{"compound": "ordered CdTe0.75Se0.25", "space_group": "I-42m, tetragonal", "method": "r²SCAN+rVV10", "volume [Å³/atom]": 33}
{"compound": "AlSiCN", "space_group": "Pmc21", "method": "r²SCAN", "volume [Å³/atom]": 10}
{"compound": "CoGa2Al6 intermetallic", "space_group": "P-1, triclinic", "method": "r²SCAN", "volume [Å³/atom]": 16}
{"compound": "ZrGa intermetallic", "space_group": "I41/amd, tetragonal", "method": "r²SCAN", "volume [Å³/atom]": 19, "measured": "volume 19.20 Å³/atom (diffraction)"}
{"compound": "orthorhombic inverse perovskite Sr3SiO", "method": "r²SCAN", "volume [Å³/atom]": 26, "measured": "volume 25.54 Å³/atom (diffraction)"}
{"compound": "tantalum vanadium tungsten silicide (TaV2W2Si10)", "space_group": "I4/mmm, tetragonal", "method": "r²SCAN", "volume [Å³/atom]": 13}
{"compound": "calcium lead titanium oxide (CaPbTi2O6)", "space_group": "Pmc21, orthorhombic", "method": "r²SCAN", "volume [Å³/atom]": 12}
{"compound": "Zn2Te3O8", "space_group": "C2/c, monoclinic", "method": "r²SCANh", "volume [Å³/atom]": 15, "measured": "volume 14.82 Å³/atom (diffraction)"}
{"compound": "copper gallium chromium telluride (CuGaCr4Te8)", "space_group": "F-43m, cubic", "method": "r²SCAN", "volume [Å³/atom]": 26}
{"compound": "silver tetrathiotungstate", "space_group": "I-42m, tetragonal", "method": "r²SCAN+rVV10", "volume [Å³/atom]": 24}
{"compound": "cesium platinum carbide (Cs2PtC2)", "space_group": "P-3m1, trigonal", "method": "r²SCAN", "volume [Å³/atom]": 29, "measured": "volume 28.71 Å³/atom (diffraction)"}
{"compound": "MgZnSeS", "space_group": "P3m1, trigonal", "method": "HSE06", "volume [Å³/atom]": 23}
{"compound": "WZ indium monoarsenide", "method": "r²SCAN+rVV10", "volume [Å³/atom]": 28, "measured": "InAs (F-43m): volume 27.79 Å³/atom (diffraction)"}
{"compound": "MnFe5Al6 intermetallic", "space_group": "P4/mmm, tetragonal", "method": "r²SCAN", "volume [Å³/atom]": 13}
{"compound": "MgS2O7", "space_group": "P-1", "method": "HSE06", "volume [Å³/atom]": 14}
{"compound": "Zr3BiTe", "space_group": "P21/m", "method": "r²SCAN+rVV10", "volume [Å³/atom]": 25}
{"compound": "calcium beryllium nitride (Ca2BeN2)", "space_group": "C2/m, monoclinic", "method": "r²SCAN", "volume [Å³/atom]": 14}
{"compound": "lanthanum zinc nickel oxide (La2ZnNiO6)", "space_group": "R-3, rhombohedral", "method": "r²SCAN+U", "volume [Å³/atom]": 12}
{"compound": "copper nickel tin oxide (Cu2NiSnO4)", "space_group": "P2/m, monoclinic", "method": "r²SCAN", "volume [Å³/atom]": 12}
{"compound": "niobium selenide (Nb3Se2)", "space_group": "I4/mmm, tetragonal", "method": "vdW-DF-cx", "volume [Å³/atom]": 19}
{"compound": "titanium technetium antimonide (TiTc2Sb)", "space_group": "Fm-3m, cubic", "method": "r²SCAN", "volume [Å³/atom]": 16}
{"compound": "strontium tantalum oxide (Sr5Ta4O15)", "space_group": "P-3c1, trigonal", "method": "r²SCAN", "volume [Å³/atom]": 13}
{"compound": "Ba2PtAl intermetallic", "space_group": "Amm2, orthorhombic", "method": "r²SCAN", "volume [Å³/atom]": 33}
{"compound": "Sn3Te2Se", "space_group": "Pnma, orthorhombic", "method": "r²SCAN+rVV10", "volume [Å³/atom]": 31}
{"compound": "titanium zinc nitride (Ti4ZnN2)", "space_group": "P63/mmc, hexagonal", "method": "r²SCAN", "volume [Å³/atom]": 13}
{"compound": "GdFe2Ge2", "space_group": "I4/mmm", "method": "r²SCAN", "volume [Å³/atom]": 17}
{"compound": "strontium tin oxide (Sr3Sn5O12)", "space_group": "Ia-3d, cubic", "method": "r²SCAN", "volume [Å³/atom]": 15}
{"compound": "In3AsTe3", "space_group": "Cm, monoclinic", "method": "HSE06", "volume [Å³/atom]": 34}
{"compound": "cobalt metal", "space_group": "Fm-3m, cubic", "method": "r²SCAN+rVV10", "volume [Å³/atom]": 11, "measured": "volume 11.17 Å³/atom (diffraction)"}
{"compound": "ruthenium silicide (RuSi2)", "space_group": "Cmce, orthorhombic", "method": "r²SCAN", "volume [Å³/atom]": 14}
{"compound": "MnZr2Se4", "space_group": "C2/m", "method": "r²SCAN", "volume [Å³/atom]": 22}
{"compound": "rhombohedral tetraaluminium tricarbide", "method": "r²SCAN", "volume [Å³/atom]": 11, "measured": "volume 11.42 Å³/atom (diffraction)"}